Calculations on W6SeS3 in Amm2 with rVV10 yield a density of states within about 0.4 eV of the Fermi level of 0.782 states/eV per atom and an energy of mixing from W3S2 and W3Se2 in the I4/mmm structure of 2.461 meV/atom.
With DFT-HSE06, we obtain for the Cd_Mg defect in CaMgAg4 in F-43m (1 out of 4) a density of states within about 0.4 eV of the Fermi level of 0.376 states/eV per atom.
With r2SCAN+D3(BJ), we obtain for SrMg2I6 in C2/m a volume of 38.4 Å³ per atom.
With DFT-PBEsol, we obtain for TiVN in Cmmm a density of states within about 0.4 eV of the Fermi level of 0.716 states/eV per atom and an energy of mixing from Ti2N and V2N in the P42/mnm structure of -3.755 meV/atom.
With DFT-r2SCAN, we obtain for TiVO4 in C2/m a volume of 11.7 Å³ per atom.
Calculations on TiTaMoIr in F-43m with DFT-r2SCAN yield a volume of 15.7 Å³ per atom.
With TASK, we obtain for a sheet of HfSnS4 an ionization potential of 7.25 eV.
Calculations on AgCu6 in R-3 with DFT-HSE06 yield a density of states within about 0.2 eV of the Fermi level of 0.235 states/eV per atom.
Calculations on the As_Si defect in HfPtSi in Pnma (1 out of 8) with DFT-PBEsol yield a substitution energy of 0.86 eV.
Calculations on CuPd7Ag10 in P-1 (close pair) with EAM (force field) yield an interaction energy of the pair (negative for attraction) of 0.000 eV.
Calculations on TiNb2B2 in P4/mbm with mBEEF (remark: doubtful: it includes the strain energy of another functional's geometry) yield a formation energy of -0.64 eV per atom.
Calculations on the SrCuMnSe3 (1 1 0) surface in Cmcm (7.5 Å slab) with DFT-HSE06 (remark: doubtful: it includes the strain energy of another functional's geometry) yield a surface energy of 0.35 J/m².
With DFT-r2SCAN, we obtain for the WNi2Cu (1 1 0) surface in P4/mmm (7.5 Å slab) a work function of 4.66 eV.
As measured, U3Si (I4/mcm) has a volume of 19.77 Å³/atom (diffraction). Calculations on U3Si (triuranium silicide) in I4/mcm with DFT-PBEsol yield a volume of 18.4 Å³ per atom.
With r2SCAN+SOC, we obtain for Ba2TmCu3O6 in P4/mmm a net magnetic moment of 0.17 μB per atom.
Calculations on the Cu2InSn (1 0 0) surface in Pmmn (4.1 Å slab) with DFT-PBEsol yield a work function of 4.44 eV.
Calculations on LaPtPd4 in Cmmm with DFT-r2SCAN yield a density of states within about 0.4 eV of the Fermi level of 0.681 states/eV per atom, a shear modulus (Hill average) of 54.64 GPa, a Young's modulus (Hill average) of 146.2 GPa, a Poisson's ratio (Hill average) of 0.338, a longitudinal speed of sound in a polycrystal of 4.421 km/s and a transverse speed of sound in a polycrystal of 2.190 km/s.
Calculations on the In2Al2BAs5 (11-20) surface in R3m (8.0 Å slab) with DFT-r2SCAN yield a calculated band gap of 1.26 eV.
Calculations on a (110) film of NbAu2Ag (about 8 Å thick, with Cu for the outermost Ag) with DFT-r2SCAN yield a calculated band gap of 0.00 eV.
With DFT-HSE06, we obtain for In substituting for Mg in MgSc2Au4Al in R-3m (1 in 4) (remark: doubtful: it includes the strain energy of another functional's geometry) a substitution energy of 0.27 eV.
Experimentally, CoPt3 (Pm-3m) has an ordered moment of 1.64 μB (for Co, polarized neutron diffraction). Calculations on CoPt3 in I4/mmm with DFT-r2SCAN yield a density of states within about 0.4 eV of the Fermi level of 1.000 states/eV per atom, a spin polarisation near the Fermi level of -25.11 % and a largest spin moment on one atom of 2.194 μB.
With DFT-HSE06, we obtain for CrMnIrSi in F-43m (remark: doubtful) a calculated band gap of 0.00 eV.
With DFT-r2SCAN, we obtain for Hf2Ru in P4/mmm a volume of 18.6 Å³ per atom.
Calculations on a (001) film of Hf2Pd2Au (about 10 Å thick (on the ordered crystal's own axes)) with DFT-PBEsol yield a work function of 4.29 eV.